Simulation summary

formula & symmetry & theory & volume [Å³ per atom] & lab value \\
\hline
LiSbO3 (lithium antimonate) & Pnna & r²SCAN & 10.8 & volume = 10.78 Å³/atom (diffraction) \\
RbNbTe3 & Pnna & r2SCAN+rVV10 & 33.9 & - \\